DFT results

With vdW-DF-C09, we obtain for MnNiP2S6 [C2] (+2.4% biaxial strain in the (001) plane) a largest spin moment on one atom of 4.284 μB.

Calculations on Re1 S2 Se2 Ti1 [P3m1, #156] with PBE+D3(BJ) yield a largest spin moment on one atom of 0.367 μB.

Calculations on Li8VO6 [R-3] with r2SCAN meta-GGA yield a largest spin moment on one atom of 1.000 μB.

With DFT-LDA, we obtain for F4 Li1 Ni1 [Cmmm, #65] a largest spin moment on one atom of 0.768 μB.

With PBE+U, we obtain for B4 Mn3 O12 Ta1 [R32, #155] a largest spin moment on one atom of 4.440 μB.

Calculations on K2 Ni1 O2 [I4/mmm, #139] (-1% (001) biaxial strain) with DFT (PBEsol) yield a largest spin moment on one atom of 1.200 μB, an energy relative to the unstrained cell of 0.893 meV/atom and a mean in-plane stress, positive in tension of -0.596 GPa.

With RPBE, we obtain for Ba2 Mn1 Mo1 O6 [Fm-3m, #225] (+3% (001) biaxial strain) a largest spin moment on one atom of 3.903 μB. In the lab, unstrained Ba2 Mn1 Mo1 O6 (Fm-3m) shows an ordered moment of 3.87 μB (for Mn, 1.5 K, neutron powder diffraction).

Calculations on spinel dicobalt titanate [Fd-3m, #227] with HSE06 hybrid DFT yield a largest spin moment on one atom of 2.639 μB. In the lab, Co2TiO4 (alloy, Fd-3m) shows an ordered moment of 2.11 μB (for Co, 1.6 K, neutron powder diffraction).